Experimentally, K3Ta2AsS11 (Cc) has an optical gap of 2.21 eV (powder, electronic absorption spectroscopy). K3Ta2AsS11 (Cc) (at the r²SCAN equilibrium geometry) was studied in evGW0, where its calculated band gap equals 3.55 eV.
When Sr2CaWO6 (P21/c) is measured, the band gap is 3.6 eV (powder, diffuse reflectance). Sr2CaWO6 (P21/c) was studied in hybrid DFT (HSE06), where its calculated least direct gap equals 4.74 eV.
Measurements on YAu (Pm-3m) find a volume of 22.54 Å³/atom (diffraction). B2 YAu was studied in MACE-MPA-0 (a learned potential that was trained on PBE), at its own relaxed structure and not DFT's, where its volume equals 23.5 Å³/atom.
Experiment gives Eu2ZnGe2OS6 (P-421m) a band gap of 2.35 eV (powder, diffuse reflectance). Within RPBE, Eu2ZnGe2OS6 (P-421m) is found to have a calculated band gap of 0.00 eV.
When BaF2 (Fm-3m) is measured, the zone-centre LO phonon is 330 cm⁻¹ (fluorite, 300 K). Within BLYP, cubic barium difluoride is found to have a highest phonon at Γ with LO-TO splitting of 317 cm⁻¹ and a LO phonon at Γ of 317 cm⁻¹.
Within DFT (r2SCAN), Pb7O4(BO3)Br3 (C2/c) is found to have a calculated least direct gap of 2.35 eV.
perovskite NaOsO3 was studied in vdW-DF3-opt2, where its formation energy equals -1.42 eV/atom.
Experiment gives Co2TiSn (Fm-3m) a volume of 13.96 Å³/atom (diffraction). Heusler Co2TiSn was studied in vdW-DF2, where its volume equals 15.1 Å³/atom.
Within DFT (r2SCAN), spinel cadmium dichromium tetraoxide (remark: with HSE06's ε∞) is found to have a highest phonon at Γ with LO-TO splitting of 691 cm⁻¹.
Experiment gives FeWO4 (P2/c) a formation enthalpy of -1155 kJ/mol, or -1.9951 eV/atom (298 K). Within MS2, ferberite (ferrous tungstate) is found to have a formation energy of -1.85 eV/atom.
When EuB6 (Pm-3m) is measured, the C44 is 60 GPa (single crystal, 200 K, ultrasonic). EuB6 (europium hexaboride) (Pm-3m) was studied in AM05, where its elastic constant C33 equals 453 GPa, its elastic constant C44 equals 61.5 GPa and its elastic constant C66 equals 61.5 GPa.
In experiments on Cs2ZnGe3Te8 (P212121), the volume is 35.86 Å³/atom (293 K, diffraction). Within revPBE, Cs2ZnGe3Te8 (P212121) (remark: it relaxed far from the starting structure) is found to have a volume of 48.5 Å³/atom.
BaSm2Ti4O12 (Pm) was studied in DFT (PBE) (remark: of the electrons alone, at long wavelengths), where its refractive index equals 2.43 and its birefringence equals 0.0827.
In experiments on Ag2WO4 (phase not stated), the formation enthalpy is -221.2 kcal/mol, or -1.37 eV/atom (298 K). Ag2WO4 (Pnn2) was studied in DFT (PBE), where its formation energy equals -1.25 eV/atom.
As measured, PbHfO3 (Pbam) has a = 5.858, b = 11.722, c = 8.225 Å (diffraction, on the paper's own axes). Within r²SCAN+D3, antiferroelectric orthorhombic lead hafnium oxide is found to have a lattice constant a of 5.844 Å, a lattice constant b of 11.708 Å and a lattice constant c of 8.160 Å.
half-Heusler MnIrSn was studied in DFT (PBEsol), where its formation energy equals -0.01 eV/atom.
Within DFT (r2SCAN), Y5Sn3 (P6_3/mcm) is found to have a cohesive energy of 4.66 eV per atom.
Within optB86b-vdW, Heusler Pd2ZrAl is found to have a formation energy of -0.82 eV/atom.
Measurements on CaI2 (P-3m1) find a = 4.48, c = 6.96 Å (diffraction). Within rev-vdW-DF2, CaI2 (calcium diiodide) (P-3m1) is found to have a lattice constant a of 4.457 Å and a lattice constant c of 6.957 Å.
Zr5Ge3 (P63/mcm) was studied in DFT (r2SCAN), where its formation energy equals -0.87 eV/atom.
Experiment gives La2O2S (P-3m1) a = 4.04, c = 6.89 Å (Ce2O2S type). hexagonal lanthanum oxysulphide was studied in optB86b-vdW, where its lattice constant a equals 4.039 Å and its lattice constant c equals 6.919 Å.
Experimentally, Fe3P (I-4) has an ordered moment of 1.25 μB (Fe3P type, for Fe, Fe(III) site, neutron diffraction). Within revPBE+D3, Fe3P (triiron phosphide) (I-4) is found to have a spin moment of Fe of 2.12 μB.
In the lab, KF (Fm-3m) shows a formation enthalpy of -134.46 kcal/mol (rock-salt). carobbiite (potassium fluoride) was studied in vdW-DF3-opt2, where its formation energy equals -2.88 eV/atom.
Within r²SCAN+D4, Ba6SbB3S12 (P2_1/c) is found to have a formation energy of -1.65 eV/atom.
Within revTPSS, calcite-type iron(III) borate is found to have a calculated band gap of 1.12 eV.
Within optB86b-vdW, LiSn2As2 (R-3m) is found to have a longitudinal speed of sound of 3.43 km/s, a transverse speed of sound of 1.92 km/s and a Debye temperature of 217 K.
Experimentally, TaV2 (Fd-3m) has a shear modulus of 47.8 GPa (10 K, resonant ultrasound spectroscopy) and a Poisson's ratio of 0.375 (300 K, resonant ultrasound spectroscopy). Experimentally, TaV2 (alloy, Im-3m) has a Young's modulus of 143.8 GPa (295 K, resonant ultrasound spectroscopy). Within vdW-DF3-opt2, C15 Laves phase TaV2 is found to have an isotropic shear modulus of 34.9 GPa, an isotropic Young's modulus of 99.2 GPa, an isotropic Poisson's ratio of 0.420, an elastic constant C11 of 263 GPa, an elastic constant C12 of 177 GPa and an elastic constant C13 of 177 GPa.
Experimentally, UO2 (Fm-3m) has a band gap of 2.1 eV. fluorite uranous oxide (lattice parameters and atomic positions from r2SCAN+U) was studied in r²SCANh, where its calculated band gap equals 1.77 eV.
As measured, Sr2RuO4 (I4/mmm) has a Debye temperature of 414 K (polycrystal, calorimetric). Within PBE+D3, layered perovskite Sr2RuO4 (I4/mmm) is found to have a longitudinal speed of sound of 6.22 km/s, a transverse speed of sound of 3.30 km/s and a Debye temperature of 459 K.
PdSe (palladium monoselenide) (P4_2/mbc) was studied in vdW-DF3-opt2, where its calculated least direct gap equals 0.28 eV.
Experiment gives Fe3Si (Fm-3m) a saturation moment per atom of 1.2 μB (saturation magnetization). Within DFT-LDA, D03 triiron silicide is found to have a net magnetic moment of 1.00 μB/atom.
Within rev-vdW-DF2, Ba2B10O17 (P-1) is found to have a formation energy of -2.70 eV/atom.